We ran WC on a (1 1 0)-oriented surface of tetragonal zinc fluoride (13.3 Å film) and found that its electron affinity is 5.02 eV.
When neutral S on the Se site (S<sub>Se</sub>) in a sheet of PbSnSSe (36-atom cell) is calculated with DFT (LDA) (remark: doubtful), the electron affinity is 3.69 eV.
When an atomically thin sheet of WSSe (P-3m1) (3 layers) is calculated with HSE06@PBE (remark: doubtful), the electron affinity is 3.27 eV.
When an atomically thin sheet of Mo<sub>2</sub>S<sub>3</sub>Se (C2/m) (1 layer) is calculated with PBE+D3(BJ) (remark: doubtful), the electron affinity is 3.80 eV.
When a (10-10)-oriented surface of gallium nitride (8.4 Å film) is calculated with DFT-PBEsol, the electron affinity is 4.26 eV. In the lab, the (10-10) surface of GaN (P63mc) shows an electron affinity of 4.06 eV ((10-10) face, scanning tunnelling spectroscopy in vacuum).
We ran DFT-PBEsol on a (1 0 0)-oriented surface of PdCs<sub>2</sub>I<sub>6</sub> (I4/mmm) (9.2 Å film) and found that its electron affinity is 4.90 eV.
We ran DFT (LDA) on a (11-20)-oriented surface of GeSi<sub>4</sub>C (P3m1) (3.6 Å film) and found that its electron affinity is 4.47 eV.
When a neutral vacant Hf site (Va<sub>Hf</sub>) in a sheet of HfSSe (36-atom cell) is calculated with DFT-HSE06, the electron affinity is 6.29 eV.
We ran PBE+D3(BJ) on a (11-20)-oriented surface of Zn<sub>2</sub>SSe (R3m) (7.8 Å film) and found that its electron affinity is 3.59 eV.
We ran WC on the (11-20) surface of CuInSSe (P3m1) (4.0 Å film) and found that its electron affinity is 4.05 eV.
When a (11-20)-oriented surface of wurtzite cadmium oxide (P6<sub>3</sub>mc) (3.6 Å film) is calculated with DFT (LDA), the electron affinity is 4.76 eV.
We ran DFT-PBE on the (010) surface of Cd4SeTe3 (Cm) (4.6 Å film) and found that its electron affinity is 3.49 eV.